Calculated properties

alpha-BeSO4, biaxially strained by -1% in the (001) plane
functional: HSE06@PBE
calculated bandgap: 9.05 eV

SiC (P3m1)
functional: DFT (PBEsol)
calculated bandgap: 1.62 eV
measured: SiC (4H polytype, P63mc): band gap 3.26 eV

ordered Ba0.25Sr0.75O (Pm-3m)
functional: GW (G0W0 from PBE)
calculated bandgap: 3.78 eV

tetragonal PbTiO3 (P4mm), biaxially strained by -2% in the (001) plane
functional: HSE06 hybrid DFT
calculated bandgap: 3.00 eV

alpha-MgH2 (P42/mnm), at 5 GPa
functional: LAK
calculated bandgap: 4.76 eV

ZnGeN2 (R-3m), +2.4% biaxial strain in the (0001) plane, other dimensions held
functional: DFT (PBE)
calculated bandgap: 0.61 eV
measured: unstrained ZnGeN2 (orthorhombic, Pna21): band gap 3.3 eV

zinc-blende GaSb, pressurized to 6 GPa
functional: r2SCAN+D4
calculated bandgap: 0.91 eV
measured: GaSb (sphalerite, F-43m) at ambient pressure: band gap 0.72 eV

InAl2P3 (I-4m2)
functional: r2SCAN meta-GGA
calculated bandgap: 1.89 eV

half-Heusler ScNiBi (F-43m)
functional: WC
calculated bandgap: 0.18 eV

trigonal Mg3Sb2, pressurized to 1 GPa
functional: revPBE
remark: doubtful: the gap is so narrow that the bands may be crossed or inverted
calculated bandgap: 0.08 eV
measured: Mg3Sb2 (α, P-3m1) at ambient pressure: band gap 0.82 eV (298 K)

BN (F-43m), at 4 GPa
functional: DFT (PBE)
calculated bandgap: 4.49 eV
measured: BN (zincblende, F-43m) at ambient pressure: band gap 6.4 eV (300 K, indirect)

ordered ZnSe0.5Te0.5 (P-4m2), uniaxial strain ε = +3% along [001]
functional: r2SCAN+rVV10
calculated bandgap: 1.39 eV
measured: unstrained ZnSe0.5Te0.5 (alloy, F-43m): band gap 2.12 eV